Computed values

We ran PBEsol, at 300 K with vibrations, on the crystal relaxed again in that on monazite-type lead chromate and found that its average volume per atom is 14.8 A^3/atom. When it is measured, the volume is 14.62 Å³/atom (diffraction).

When chromium arsenide [#62] is calculated with revPBE+D3, the average volume per atom is 14.4 A^3/atom. Measurements on CrAs (Pnma) find a volume of 15.57 Å³/atom (diffraction).